DFT results

PET-OMat-S+D3(BJ) (machine-learned potential) predicts that TaNbV₂O₁₀ [Pm, no. 6] (remark: without LO-TO splitting) has a highest phonon wavenumber at q = 0 (without LO–TO splitting) of 941 1/cm.
Measurements on unstrained CuGaSSe (I-42d) find a band gap of 2.08 eV (experimental value quoted from Samanta). PBE+D3 gives CuGaSSe [P3m1, no. 156] (-1% biaxial strain in the (11-20) plane) a calculated VBM–CBM gap of 0.00 eV.
Stillinger-Weber (force field) gives 8H-ZnS [P63mc] (-1.6% biaxial strain in the (0001) plane) an energy difference ΔE with respect to the unstrained lattice of 3.909 meV atom⁻¹ and a ⟨σ∥⟩ (tension positive) of -2.232 GPa.
Tersoff (force field) gives Ge₃Si [P6₃mc, no. 186] (+1.5% shear strain between [0001] and [1-100]) a min. optical phonon freq. at Γ (imag. as negative) of 73.49 1/cm.
DFT (PBE) predicts that RbTaO₃ [R3m, no. 160] has an energy relative to the Amm2 phase of 0.21 meV atom⁻¹.
DFT (r2SCAN) gives LiCr₃O₈ [Pnnm, no. 58] (spins alternating (001) planes) a net spin moment of 0.00 μ_B/atom.
DFT (PBEsol) predicts that Fe₂CoNi [Pmmm, no. 47] (+3% biaxial strain in the (100) plane) has a maximum distance from Ni to its first-shell neighbors of 2.572 Å and a lattice strain Δd/d0 of the (100) planes of -2.053 %.
SevenNet-0 (machine-learned potential) predicts that ScInO3 [R-3c] has a formation energy of -2.46 eV per atom.